Relaxed structures from a DFT study of interstitial Ru in GaP (F-43m)

They can include metastable forms and reference structures, such as a clean host or a free molecule. Learned potentials proposed many of the starting structures, and made any amorphous part.

A periodic cell (Ga64P64Ru, charge -1, atomic moments summing to 0.8 μB), relaxed in r2SCAN:
129
Lattice="-10.904 0 10.904 0 10.904 10.904 -10.904 10.904 0" pbc="T T T"
Ga -2.726 0.003 2.726
Ga -5.451 2.732 2.727
Ga -2.726 5.445 2.727
Ga -8.175 5.482 2.698
Ga -10.9 8.182 2.732
Ga -8.163 10.883 2.739
Ga -10.901 13.62 2.729
P -4.089 4.086 4.089
P -6.918 6.792 4.138
P -9.549 9.544 4.1
P -12.271 12.264 4.096
Ru -5.255 8.079 5.239
Ga -2.727 2.732 5.45
Ga -5.452 5.433 5.442
Ga -5.441 10.822 5.445
Ga -8.169 13.613 5.446
Ga -5.454 0.001 5.454
Ga -8.18 2.733 5.457
Ga -13.632 8.177 5.454
Ga -8.233 8.166 5.495
Ga -10.905 10.905 5.455
P -6.819 4.085 6.823
P -12.273 9.541 6.821
P -14.995 12.271 6.815
P -9.546 12.273 6.817
P -12.266 14.998 6.813
P -9.58 6.797 6.854
P -4.14 6.811 6.904
P -6.865 9.53 6.868
Ga -8.18 0.008 8.179
Ga -5.457 2.731 8.181
Ga -8.186 5.444 8.186
Ga -2.711 5.481 8.168
Ga -10.916 8.176 8.195
Ga -5.493 8.171 8.239
Ga -13.637 10.906 8.181
Ga -8.187 10.914 8.184
Ga -2.735 10.885 8.166
Ga -10.905 13.637 8.172
Ga -5.446 13.614 8.171
P -9.546 4.079 9.548
P -12.274 6.81 9.548
P -14.996 9.536 9.544
P -9.547 9.544 9.546
P -17.718 12.265 9.548
P -12.268 12.275 9.536
P -6.819 12.273 9.545
P -14.991 15.015 9.521
P -9.543 15 9.542
P -12.258 17.729 9.544
P -6.853 6.797 9.58
P -4.097 9.547 9.553
Ga -10.909 5.446 10.91
Ga -19.072 8.191 10.91
Ga -13.631 8.172 10.905
Ga -8.195 8.177 10.916
Ga -2.73 8.181 10.901
Ga -16.363 10.893 10.914
Ga -10.897 10.909 10.896
Ga -5.456 10.906 10.906
Ga -19.09 13.62 10.912
Ga -8.173 13.636 10.903
Ga -2.729 13.62 10.902
Ga -13.636 13.658 10.878
Ga -16.362 16.349 10.907
Ga -10.906 16.37 10.902
Ga -10.905 21.804 10.906
P -12.249 9.539 12.248
P -14.995 12.301 12.231
P -12.267 4.073 12.268
P -14.977 6.795 12.252
P -9.548 6.811 12.274
P -17.691 9.515 12.294
P -6.821 9.542 12.274
P -20.44 12.247 12.279
P -9.537 12.275 12.268
P -4.097 12.265 12.271
P -17.717 14.978 12.274
P -12.264 14.999 12.262
P -6.813 14.997 12.264
P -14.995 17.716 12.269
P -9.549 17.732 12.252
P -12.271 20.442 12.272
Ga -13.551 11.004 13.545
Ga -16.244 8.188 13.631
Ga -10.906 8.173 13.631
Ga -5.454 8.177 13.632
Ga -8.181 10.907 13.637
Ga -16.361 13.611 13.645
Ga -10.88 13.658 13.634
Ga -19.082 16.349 13.628
Ga -13.632 16.353 13.633
P -14.866 9.699 14.885
P -12.251 6.796 14.979
P -9.544 9.536 14.996
P -17.709 12.234 15.01
P -12.234 12.299 14.993
P -6.815 12.271 14.995
P -20.436 14.982 14.992
P -14.996 14.987 14.997
P -9.519 15.016 14.988
P -17.721 17.715 14.995
P -12.268 17.717 14.996
P -14.994 20.445 14.994
Ga -13.625 8.191 16.249
Ga -21.803 16.347 16.349
Ga -10.915 10.895 16.361
Ga -13.645 13.61 16.361
Ga -10.906 16.349 16.362
Ga -16.36 16.351 16.359
Ga -19.085 19.078 16.359
P -12.289 9.518 17.697
P -15.008 12.236 17.713
P -9.548 12.266 17.717
P -17.72 14.984 17.72
P -12.273 14.978 17.717
P -20.45 17.715 17.72
P -14.995 17.715 17.721
P -17.722 20.444 17.721
Ga -10.91 8.19 19.075
Ga -10.911 13.621 19.09
Ga -13.627 16.35 19.081
Ga -19.08 16.357 19.08
Ga -16.36 19.078 19.084
P -12.276 12.249 20.442
P -14.99 14.982 20.436
P -20.441 20.449 20.442
P -17.719 17.715 20.45
Ga -16.349 16.347 21.801

A periodic cell (Ga64P64Ru, charge -1, atomic moments summing to 0.8 μB), relaxed in r2SCAN with forces of up to 0.11 eV/Å left:
129
Lattice="-10.904 0 10.904 0 10.904 10.904 -10.904 10.904 0" pbc="T T T"
Ga -2.729 2.73 0
Ga -10.901 10.904 0.002
Ga -2.729 0.015 2.725
Ga -5.457 2.738 2.72
Ga -2.725 5.454 2.728
Ga -10.895 8.197 2.737
P -4.088 4.092 4.093
P -6.816 6.812 4.085
P -9.543 9.552 4.099
P -12.283 12.279 4.079
Ga -10.897 5.455 5.45
Ga -10.943 10.91 5.439
Ga -5.453 0.006 5.452
Ga -8.175 2.727 5.45
Ga -5.449 5.457 5.45
Ga -13.632 8.182 5.455
Ga -8.172 8.185 5.452
Ga -5.45 10.903 5.453
Ga -13.623 13.641 5.463
Ga -10.894 16.343 5.465
P -9.497 12.205 6.688
P -6.814 4.091 6.815
P -9.54 6.82 6.816
P -4.083 6.812 6.817
P -12.276 9.538 6.821
P -6.811 9.536 6.816
P -14.991 12.267 6.818
P -12.238 14.971 6.84
Ga -8.175 0 8.176
Ga -10.902 2.727 8.177
Ga -5.449 2.728 8.178
Ga -13.63 5.455 8.177
Ga -8.177 5.455 8.178
Ga -16.354 8.175 8.181
Ga -10.905 8.18 8.183
Ga -5.45 8.184 8.172
Ga -13.632 10.903 8.184
Ga -8.204 10.861 8.188
Ga -13.621 16.345 8.17
Ga -8.178 16.35 8.187
Ga -10.897 19.075 8.175
Ga -10.898 13.631 8.27
Ru -8.419 13.445 8.363
P -9.541 4.091 9.542
P -12.266 6.812 9.536
P -6.814 6.82 9.541
P -14.995 9.54 9.541
P -4.106 9.559 9.542
P -17.717 12.268 9.541
P -6.72 12.253 9.496
P -14.989 14.993 9.543
P -12.297 17.744 9.537
P -9.55 9.525 9.551
P -12.281 12.257 9.559
P -9.594 15.171 9.626
Ga -8.176 2.729 10.905
Ga -10.905 5.455 10.907
Ga -5.453 5.454 10.901
Ga -13.631 8.174 10.902
Ga -8.181 8.181 10.908
Ga -2.744 8.203 10.895
Ga -16.355 10.902 10.905
Ga -10.903 10.901 10.906
Ga -5.46 10.926 10.92
Ga -13.635 13.623 10.907
Ga -8.264 13.641 10.896
Ga -5.459 16.346 10.9
Ga -8.174 19.076 10.902
Ga -10.982 16.423 10.962
P -6.831 14.973 12.244
P -12.265 4.089 12.268
P -14.994 6.807 12.262
P -9.535 6.811 12.268
P -17.717 9.538 12.268
P -12.267 9.53 12.271
P -6.818 9.545 12.27
P -20.441 12.269 12.269
P -14.991 12.264 12.267
P -9.553 12.261 12.278
P -4.087 12.274 12.276
P -17.715 14.995 12.268
P -12.288 14.987 12.285
P -14.994 17.727 12.263
P -9.545 17.733 12.284
P -12.272 20.45 12.272
Ga -16.35 8.173 13.629
Ga -10.899 8.172 13.634
Ga -5.457 8.183 13.629
Ga -19.076 10.906 13.637
Ga -13.628 10.9 13.63
Ga -8.185 10.903 13.631
Ga -21.803 13.637 13.636
Ga -16.343 13.63 13.627
Ga -10.904 13.626 13.631
Ga -8.171 16.348 13.618
Ga -19.082 16.358 13.635
Ga -13.637 16.364 13.639
P -12.258 6.805 14.999
P -14.991 9.537 14.994
P -9.539 9.539 14.998
P -17.687 12.263 14.971
P -12.262 12.267 14.99
P -6.816 12.268 14.988
P -20.437 14.999 14.992
P -14.991 15.001 14.992
P -9.538 14.991 14.989
P -17.715 17.726 14.989
P -12.262 17.728 14.994
P -14.993 20.451 14.99
Ga -19.056 13.623 16.327
Ga -13.621 13.633 16.343
Ga -13.626 8.173 16.352
Ga -10.906 10.902 16.356
Ga -16.358 16.363 16.358
Ga -19.084 19.077 16.356
P -12.265 9.536 17.721
P -14.961 12.26 17.688
P -9.539 12.266 17.718
P -17.69 15.001 17.703
P -12.261 14.996 17.715
P -20.438 17.716 17.717
P -14.989 17.726 17.716
P -17.716 20.444 17.717
Ga -13.631 10.905 19.08
Ga -16.303 13.629 19.056
P -12.264 12.268 20.446
P -14.98 15.005 20.445
P -17.708 17.721 20.444
P -20.442 20.444 20.444

A periodic cell (Ga27P27Ru, charge -1, atomic moments summing to 0.8 μB), relaxed in r2SCAN with forces of up to 0.12 eV/Å left:
55
Lattice="-8.178 0 8.178 0 8.178 8.178 -8.178 8.178 0" pbc="T T T"
Ru -1.745 1.321 1.694
Ga -2.733 5.395 2.702
Ga -8.264 5.582 2.689
P -4.123 4.09 4.085
P -6.842 6.859 4.084
P -9.604 9.535 4.113
Ga -2.732 2.741 5.441
Ga -5.469 5.488 5.431
Ga -8.242 8.204 5.445
Ga -0.059 5.469 5.475
Ga -5.515 10.886 5.47
P -6.806 4.093 6.791
P -9.56 6.789 6.833
P -4.128 6.862 6.81
P -12.261 9.536 6.792
P -6.889 9.546 6.834
P -9.604 12.315 6.844
Ga -5.377 2.768 8.138
Ga -8.203 0.145 8.2
Ga -8.213 5.381 8.184
Ga -2.729 5.582 8.221
Ga -10.921 8.172 8.178
Ga -5.506 8.207 8.191
Ga -8.226 10.947 8.182
Ga -5.514 13.655 8.2
P -9.576 3.997 9.541
P -12.268 6.797 9.546
P -6.87 6.794 9.529
P -14.856 9.589 9.507
P -9.578 9.558 9.548
P -4.181 9.554 9.543
P -12.269 12.33 9.54
P -6.889 12.32 9.561
P -9.63 15.188 9.59
Ga -5.548 5.414 10.889
Ga -13.614 8.178 10.901
Ga -8.214 8.172 10.894
Ga -16.268 10.84 10.909
Ga -10.936 10.944 10.906
Ga -5.498 10.928 10.877
Ga -3.081 8.111 11.184
P -9.582 6.802 12.246
P -6.839 9.543 12.24
P -9.567 12.323 12.248
P -12.291 9.568 12.268
P -15.055 12.25 12.293
P -12.452 14.868 12.409
Ga -10.928 8.188 13.603
Ga -8.173 10.947 13.562
Ga -5.556 8.209 13.695
Ga -10.928 13.598 13.682
P -9.548 9.594 14.876
P -12.347 12.263 15.006
P -15.081 15.025 15.044
Ga -10.971 10.88 16.247

A periodic cell (Ga27P27Ru, charge +2), relaxed in HSE06:
55
Lattice="-8.178 0 8.178 0 8.178 8.178 -8.178 8.178 0" pbc="T T T"
Ga -8.168 8.174 0.012
Ga -5.437 2.718 2.744
Ga -2.72 5.431 2.744
Ga -10.873 8.156 2.718
Ga -5.457 8.179 2.723
Ga -8.154 10.874 2.727
P -4.078 4.073 4.103
P -6.798 6.791 4.097
P -9.535 9.528 4.105
Ga -8.168 8.157 5.421
Ga -5.437 5.431 5.46
Ga -13.64 8.156 5.485
Ga -2.7 8.177 5.48
Ga -10.898 10.896 5.46
Ga -8.155 13.635 5.487
Ga -10.786 5.561 5.574
Ga -5.561 10.775 5.583
P -6.796 4.065 6.82
P -4.073 6.79 6.822
P -12.253 9.529 6.822
P -9.531 12.249 6.827
P -9.466 6.849 6.894
P -6.862 9.451 6.889
Ga -8.166 5.376 8.192
Ga -10.939 8.158 8.191
Ga -5.393 8.158 8.192
Ga -13.631 10.873 8.202
Ga -8.167 10.917 8.191
Ga -2.704 10.877 8.178
Ga -10.871 13.635 8.202
Ga -5.464 13.637 8.178
P -6.866 6.85 9.492
P -14.988 9.522 9.549
P -9.469 9.451 9.496
P -9.52 14.991 9.542
P -9.536 4.065 9.564
P -12.261 6.791 9.562
P -4.078 9.531 9.561
P -12.24 12.241 9.608
P -6.802 12.251 9.557
Ga -5.549 5.553 10.808
Ga -10.777 10.775 10.796
Ga -8.181 13.637 10.894
Ga -8.165 8.158 10.964
P -9.536 6.79 12.285
P -6.798 9.531 12.28
P -12.254 9.583 12.282
P -14.925 12.242 12.297
P -9.589 12.243 12.265
Ru -12.254 12.274 12.282
P -12.254 14.93 12.282
Ga -8.183 10.877 13.654
P -12.271 12.242 14.95
P -9.525 9.522 15.011
P -14.994 14.991 15.017

A periodic cell (Ga27P27Ru, charge +1, net moment 1 μB), relaxed in HSE06:
55
Lattice="-8.178 0 8.178 0 8.178 8.178 -8.178 8.178 0" pbc="T T T"
Ga -8.167 8.176 0.012
Ga -2.693 0.054 2.721
Ga -5.45 2.733 2.735
Ga -2.706 5.418 2.736
Ga -5.459 8.103 2.724
P -4.078 4.073 4.103
P -6.828 6.758 4.099
P -9.505 9.565 4.105
Ga -8.171 8.156 5.426
Ga -5.463 0.053 5.483
Ga -5.451 5.419 5.469
Ga -10.855 5.603 5.526
Ga -2.697 8.102 5.48
Ga -5.497 10.72 5.536
Ga -10.884 10.91 5.469
P -6.813 4.051 6.825
P -4.077 6.76 6.844
P -12.251 9.563 6.843
P -9.514 12.262 6.832
P -9.485 6.839 6.875
P -6.847 9.457 6.876
Ga -8.166 5.393 8.191
Ga -10.934 8.156 8.187
Ga -5.398 8.157 8.196
Ga -13.626 10.895 8.228
Ga -8.167 10.905 8.192
Ga -10.874 13.615 8.226
Ga -5.46 13.616 8.155
P -12.256 6.76 9.539
P -6.848 6.841 9.51
P -9.486 9.456 9.509
P -4.082 9.564 9.539
P -9.519 4.052 9.558
P -14.968 9.504 9.561
P -12.236 12.242 9.619
P -6.819 12.264 9.551
P -9.538 15.011 9.553
Ga -10.839 10.721 10.844
Ga -5.48 5.6 10.856
Ga -16.285 10.896 10.915
Ga -8.224 13.617 10.9
Ga -8.163 8.158 10.959
P -9.505 6.757 12.284
P -12.256 9.43 12.281
P -6.828 9.567 12.279
P -14.886 12.24 12.305
P -9.626 12.242 12.257
Ru -12.257 12.271 12.28
P -12.257 15.083 12.278
Ga -8.228 10.897 13.645
Ga -16.289 13.616 13.659
P -12.276 12.243 14.941
P -9.545 9.504 14.999
P -14.975 15.011 15.006
Ga -10.887 10.897 16.331

A periodic cell (Ga27P27Ru, net moment 2 μB), relaxed in HSE06:
55
Lattice="-8.178 0 8.178 0 8.178 8.178 -8.178 8.178 0" pbc="T T T"
Ga -5.454 2.725 2.727
Ga -2.724 5.451 2.727
Ga -8.167 10.903 2.735
P -4.088 4.087 4.091
P -6.813 6.808 4.084
P -9.544 9.541 4.087
Ga -8.178 8.174 5.426
Ga -10.831 5.532 5.528
Ga -5.454 5.45 5.455
Ga -5.527 10.828 5.531
Ga -10.902 10.903 5.455
P -6.81 4.074 6.813
P -4.081 6.807 6.814
P -12.271 9.541 6.812
P -9.54 12.268 6.817
P -9.499 6.847 6.86
P -6.848 9.495 6.854
Ga -8.179 0.005 8.179
Ga -8.178 5.412 8.181
Ga -10.934 8.174 8.181
Ga -5.42 8.174 8.181
Ga -13.625 10.901 8.188
Ga -8.178 10.923 8.181
Ga -2.731 10.903 8.171
Ga -10.9 13.628 8.188
Ga -5.456 13.628 8.172
P -9.545 4.072 9.549
P -12.274 6.807 9.547
P -6.856 6.848 9.502
P -14.992 9.54 9.543
P -9.506 9.496 9.511
P -12.265 12.271 9.535
P -6.815 12.268 9.544
P -9.537 14.995 9.54
P -4.082 9.541 9.55
Ga -5.524 5.532 10.83
Ga -10.832 10.831 10.83
Ga -13.63 8.184 10.907
Ga -8.178 8.174 10.937
Ga -8.188 13.628 10.903
Ga -10.902 16.347 10.906
P -9.543 6.807 12.279
P -12.268 9.532 12.268
P -6.81 9.541 12.275
P -14.995 12.27 12.271
Ru -12.273 12.287 12.27
P -9.538 12.271 12.267
P -12.267 14.999 12.269
Ga -10.906 8.184 13.63
Ga -8.188 10.904 13.625
Ga -16.345 13.626 13.635
Ga -13.63 16.347 13.633
P -9.542 9.541 14.993
P -12.269 12.271 15.002
P -14.996 14.995 14.998

A periodic cell (Ga27P27Ru, charge -1, net moment 1 μB), relaxed in HSE06 with forces of up to 0.11 eV/Å left:
55
Lattice="-8.178 0 8.178 0 8.178 8.178 -8.178 8.178 0" pbc="T T T"
Ga -2.694 0.086 2.685
Ga -5.458 8.157 2.714
P -4.083 4.081 4.083
P -6.821 6.795 4.089
P -9.525 9.569 4.101
Ga -5.459 10.803 5.448
Ga -5.452 5.436 5.454
Ga -13.617 8.163 5.471
Ga -8.196 8.158 5.45
Ga -2.714 8.153 5.456
Ga -10.905 10.904 5.47
Ga -8.155 13.634 5.488
P -6.823 4.083 6.826
P -9.551 6.793 6.811
P -4.087 6.795 6.825
P -12.264 9.523 6.82
P -6.836 9.493 6.836
P -9.53 12.254 6.826
Ga -8.226 0.088 8.214
Ga -8.189 5.45 8.19
Ga -10.909 8.156 8.177
Ga -5.453 8.156 8.197
Ga -13.617 10.902 8.18
Ga -8.181 10.884 8.189
Ga -10.891 13.618 8.192
Ga -5.493 13.657 8.169
P -9.551 4.072 9.538
P -12.274 6.793 9.536
P -9.537 9.51 9.549
P -4.103 9.573 9.52
P -6.819 12.256 9.54
P -9.542 15.005 9.544
P -6.805 6.786 9.556
P -14.985 9.566 9.561
P -12.258 12.252 9.55
Ga -8.162 2.764 10.923
Ga -10.896 5.453 10.901
Ga -8.166 8.152 10.917
Ga -10.898 10.885 10.905
Ga -5.472 10.897 10.912
Ga -13.596 13.631 10.926
Ga -8.192 13.62 10.896
P -12.164 15.044 12.149
P -9.526 6.789 12.281
P -12.249 9.493 12.25
P -6.806 9.509 12.285
P -14.963 12.223 12.296
P -9.549 12.258 12.27
Ga -8.175 10.9 13.617
Ga -10.922 13.656 13.596
Ru -13.616 13.849 13.65
P -12.323 12.236 14.946
P -9.569 9.573 14.98
P -15.113 15.047 15.105
Ga -10.942 10.949 16.323

A periodic cell (Ga27P27Ru, charge -2), relaxed in HSE06:
55
Lattice="-8.178 0 8.178 0 8.178 8.178 -8.178 8.178 0" pbc="T T T"
Ga -8.176 10.877 2.716
P -4.075 4.077 4.081
P -6.808 6.807 4.079
P -9.53 9.521 4.08
Ga -5.443 5.444 5.447
Ga -10.881 10.889 5.448
Ga -8.175 8.171 5.461
P -6.811 4.081 6.815
P -9.55 6.792 6.791
P -4.075 6.809 6.813
P -12.258 9.539 6.814
P -6.796 9.54 6.796
P -9.519 12.261 6.809
Ga -8.183 5.459 8.183
Ga -10.898 8.158 8.165
Ga -5.457 8.177 8.178
Ga -13.617 10.896 8.185
Ga -8.163 10.889 8.167
Ga -2.714 10.885 8.174
Ga -10.889 13.611 8.174
P -9.529 4.056 9.533
P -12.262 6.801 9.532
P -6.788 6.793 9.548
P -14.987 9.524 9.535
P -9.529 9.521 9.536
P -4.07 9.523 9.534
P -12.255 12.263 9.543
P -6.807 12.258 9.53
P -9.524 14.978 9.529
Ga -10.879 5.446 10.888
Ga -13.607 8.173 10.894
Ga -8.158 8.157 10.902
Ga -10.898 10.892 10.9
Ga -5.443 10.886 10.887
Ga -13.598 13.598 10.938
Ga -8.173 13.609 10.894
Ga -10.886 16.342 10.89
P -15.074 12.239 12.19
P -12.242 15.091 12.224
P -9.521 6.801 12.273
P -12.264 9.535 12.265
P -6.811 9.539 12.265
P -9.544 12.266 12.26
Ru -13.518 13.443 13.527
Ga -10.892 8.175 13.61
Ga -13.616 10.931 13.613
Ga -8.184 10.898 13.618
Ga -16.301 13.602 13.623
Ga -10.947 13.602 13.602
Ga -13.615 16.344 13.622
P -9.532 9.527 14.99
P -14.995 15.033 15.007
P -12.207 12.235 15.079
Ga -13.618 13.603 16.318
Ga -16.34 16.341 16.339

A periodic cell (Ga27P27Ru, charge +4, net moment 2 μB), relaxed in HSE06 with forces of up to 0.11 eV/Å left:
55
Lattice="-8.178 0 8.178 0 8.178 8.178 -8.178 8.178 0" pbc="T T T"
Ga -0.123 0.16 0.107
Ga -2.695 2.728 0.066
Ga -5.471 5.476 0.188
Ga -2.645 0.154 2.63
Ga -0.085 2.71 2.66
Ga -5.454 2.753 2.767
Ga -2.758 5.45 2.763
Ga -8.166 5.466 2.767
Ga -5.47 8.161 2.768
P -4.108 4.099 4.113
P -6.82 6.81 4.113
P -9.535 9.558 4.153
Ga -5.471 0.158 5.464
Ga -8.163 2.751 5.478
Ga -2.765 2.753 5.458
Ga -10.745 5.469 5.461
Ga -5.463 5.459 5.466
Ga -0.186 5.479 5.47
Ga -8.164 8.163 5.462
Ga -2.764 8.165 5.474
Ga -5.456 10.75 5.47
P -6.817 4.102 6.819
P -4.109 6.811 6.822
P -9.528 6.842 6.858
P -12.255 9.544 6.854
P -6.849 9.526 6.855
P -9.57 12.24 6.855
Ga -5.476 2.752 8.16
Ga -8.167 5.449 8.17
Ga -2.766 5.466 8.167
Ga -10.9 8.189 8.206
Ga -5.455 8.166 8.168
Ga -8.195 10.899 8.203
P -9.558 4.141 9.55
P -6.856 6.849 9.532
P -4.147 9.565 9.535
P -12.26 12.236 9.537
P -12.247 6.846 9.58
P -14.954 9.556 9.572
P -9.557 9.551 9.558
P -6.849 12.24 9.579
P -9.551 14.953 9.552
Ga -5.456 5.481 10.741
Ga -8.204 8.195 10.903
Ga -10.909 10.903 10.916
P -9.575 6.851 12.251
P -12.252 9.522 12.255
P -6.852 9.551 12.255
P -14.959 12.246 12.333
P -9.527 12.237 12.26
P -12.232 14.935 12.267
Ru -13.663 13.709 13.621
P -9.579 9.568 14.96
P -12.318 12.269 14.964
P -15.021 14.934 15.051

A periodic cell (Ga27P27Ru, charge +3, net moment 1 μB), relaxed in HSE06 with forces of up to 0.12 eV/Å left:
55
Lattice="-8.178 0 8.178 0 8.178 8.178 -8.178 8.178 0" pbc="T T T"
Ga -0.105 0.189 0.095
Ga -5.475 5.433 0.131
Ga -2.66 0.191 2.649
Ga -2.752 5.449 2.75
Ga -5.47 8.143 2.744
Ga -5.462 2.761 2.755
Ga -8.181 5.466 2.751
P -4.106 4.102 4.108
P -6.822 6.802 4.104
P -9.515 9.587 4.153
Ga -5.482 0.196 5.457
Ga -8.18 2.763 5.467
Ga -2.751 2.767 5.463
Ga -10.801 5.432 5.461
Ga -5.467 5.452 5.467
Ga -0.132 5.456 5.475
Ga -8.183 8.14 5.46
Ga -2.736 8.14 5.478
Ga -5.444 10.664 5.491
P -6.824 4.097 6.828
P -9.551 6.817 6.841
P -4.101 6.799 6.826
P -12.255 9.562 6.849
P -6.858 9.464 6.872
P -9.556 12.246 6.866
Ga -10.915 2.764 8.193
Ga -5.461 2.765 8.178
Ga -8.182 5.448 8.177
Ga -2.743 5.473 8.186
Ga -5.449 8.139 8.194
Ga -10.919 8.165 8.193
Ga -8.189 10.874 8.2
P -9.561 4.121 9.549
P -9.558 9.521 9.546
P -4.145 9.59 9.519
P -12.27 6.813 9.558
P -6.846 6.817 9.55
P -14.955 9.585 9.587
P -12.241 12.246 9.553
P -6.861 12.24 9.572
P -9.552 14.998 9.56
Ga -5.454 5.457 10.795
Ga -8.219 2.754 10.882
Ga -8.201 8.172 10.907
Ga -10.91 10.869 10.916
P -6.864 9.566 12.245
P -9.542 12.24 12.245
P -12.167 14.968 12.219
P -9.556 6.817 12.263
P -12.241 9.466 12.252
P -14.86 12.234 12.43
Ru -13.695 13.945 13.584
P -12.393 12.273 14.893
P -9.587 9.589 14.96
P -15.066 14.969 15.114

A periodic cell (Ga27P27Ru), relaxed in HSE06 with forces of up to 0.12 eV/Å left:
55
Lattice="-8.178 0 8.178 0 8.178 8.178 -8.178 8.178 0" pbc="T T T"
Ga -5.485 5.458 0.044
Ga -2.691 0.11 2.692
Ga -2.729 5.432 2.729
Ga -5.455 8.153 2.721
P -4.096 4.078 4.097
P -6.821 6.803 4.088
P -9.511 9.572 4.109
Ga -10.863 5.454 5.427
Ga -5.449 0.051 5.459
Ga -5.455 5.448 5.456
Ga -0.043 5.448 5.484
Ga -8.186 8.154 5.454
Ga -2.72 8.152 5.455
Ga -5.455 10.805 5.455
Ga -10.909 10.903 5.461
P -6.812 4.077 6.814
P -9.54 6.794 6.821
P -4.085 6.801 6.822
P -12.266 9.531 6.82
P -6.829 9.495 6.832
P -9.553 12.235 6.834
Ga -8.218 0.11 8.216
Ga -8.179 5.434 8.18
Ga -10.914 8.15 8.172
Ga -5.453 8.151 8.188
Ga -13.624 10.903 8.179
Ga -8.184 10.87 8.185
Ga -10.897 13.624 8.189
P -9.544 4.08 9.541
P -12.265 6.793 9.546
P -6.819 6.792 9.544
P -9.541 9.501 9.545
P -4.109 9.569 9.515
P -12.249 12.235 9.535
P -9.542 15.009 9.544
P -14.978 9.57 9.573
P -6.831 12.237 9.552
Ga -8.155 2.774 10.928
Ga -5.42 5.452 10.864
Ga -8.17 8.149 10.917
Ga -10.9 10.869 10.904
Ga -5.462 10.902 10.911
Ga -8.188 13.624 10.899
P -12.133 14.95 12.134
P -9.543 6.79 12.266
P -12.256 9.494 12.258
P -6.816 9.528 12.273
P -9.533 12.236 12.255
P -14.942 12.26 12.319
Ga -8.176 10.901 13.627
Ru -13.623 13.998 13.64
P -12.324 12.263 14.941
P -9.576 9.572 14.979
P -15.133 14.951 15.126
Ga -10.935 10.948 16.334

A periodic cell (Ga27P27Ru, charge +2), relaxed in DD-RSH-CAM:
55
Lattice="-8.178 0 8.178 0 8.178 8.178 -8.178 8.178 0" pbc="T T T"
Ga -8.168 8.174 0.012
Ga -5.437 2.718 2.744
Ga -2.72 5.431 2.744
Ga -10.875 8.154 2.72
Ga -5.455 8.18 2.725
Ga -8.153 10.875 2.73
P -4.078 4.074 4.103
P -6.797 6.791 4.096
P -9.536 9.529 4.104
Ga -8.168 8.157 5.419
Ga -5.437 5.431 5.46
Ga -13.638 8.154 5.483
Ga -2.701 8.178 5.479
Ga -10.898 10.896 5.46
Ga -8.153 13.633 5.486
Ga -10.782 5.563 5.578
Ga -5.563 10.771 5.585
P -6.795 4.064 6.82
P -4.072 6.79 6.821
P -12.254 9.529 6.82
P -9.532 12.249 6.826
P -9.461 6.853 6.899
P -6.864 9.448 6.892
Ga -8.166 5.372 8.192
Ga -10.941 8.158 8.191
Ga -5.39 8.158 8.193
Ga -13.629 10.874 8.204
Ga -8.167 10.918 8.192
Ga -2.705 10.878 8.176
Ga -10.872 13.633 8.204
Ga -5.463 13.635 8.177
P -6.871 6.855 9.486
P -9.467 9.448 9.494
P -14.987 9.523 9.549
P -9.52 14.991 9.542
P -9.537 4.064 9.564
P -12.262 6.79 9.562
P -4.078 9.532 9.562
P -12.24 12.242 9.614
P -6.801 12.251 9.557
Ga -5.553 5.556 10.804
Ga -10.774 10.771 10.794
Ga -8.183 13.635 10.895
Ga -8.165 8.157 10.967
P -9.536 6.79 12.286
P -6.797 9.532 12.281
P -12.254 9.588 12.282
P -14.919 12.243 12.296
P -9.596 12.244 12.265
Ru -12.255 12.273 12.281
P -12.254 14.924 12.282
Ga -8.184 10.878 13.652
P -12.271 12.243 14.943
P -9.526 9.524 15.011
P -14.993 14.991 15.016

A periodic cell (Ga27P27Ru, charge +1, net moment 1 μB), relaxed in DD-RSH-CAM:
55
Lattice="-8.178 0 8.178 0 8.178 8.178 -8.178 8.178 0" pbc="T T T"
Ga -8.167 8.177 0.012
Ga -2.694 0.056 2.721
Ga -5.451 2.734 2.735
Ga -2.705 5.418 2.735
Ga -5.459 8.099 2.724
P -4.078 4.074 4.103
P -6.83 6.756 4.099
P -9.504 9.567 4.106
Ga -8.171 8.156 5.425
Ga -5.462 0.056 5.482
Ga -5.452 5.418 5.47
Ga -10.853 5.605 5.527
Ga -2.697 8.099 5.48
Ga -5.497 10.717 5.537
Ga -10.883 10.911 5.469
P -6.813 4.05 6.825
P -4.078 6.758 6.845
P -12.25 9.565 6.843
P -9.513 12.264 6.832
P -9.481 6.842 6.878
P -6.849 9.455 6.878
Ga -8.166 5.39 8.192
Ga -10.936 8.156 8.187
Ga -5.396 8.156 8.196
Ga -13.625 10.896 8.23
Ga -8.167 10.905 8.192
Ga -10.875 13.613 8.228
Ga -5.46 13.614 8.153
P -12.255 6.758 9.538
P -6.852 6.845 9.506
P -9.484 9.454 9.508
P -4.083 9.566 9.539
P -9.519 4.05 9.558
P -14.967 9.503 9.562
P -12.237 12.243 9.623
P -6.82 12.266 9.551
P -9.539 15.013 9.553
Ga -10.839 10.718 10.844
Ga -5.482 5.602 10.854
Ga -16.282 10.897 10.917
Ga -8.227 13.616 10.901
Ga -8.163 8.157 10.96
P -9.504 6.755 12.284
P -12.256 9.428 12.28
P -6.829 9.569 12.279
P -14.881 12.241 12.304
P -9.631 12.244 12.257
Ru -12.257 12.27 12.279
P -12.257 15.083 12.278
Ga -8.231 10.899 13.643
Ga -16.286 13.614 13.659
P -12.275 12.244 14.937
P -9.546 9.504 14.999
P -14.974 15.013 15.006
Ga -10.888 10.898 16.33
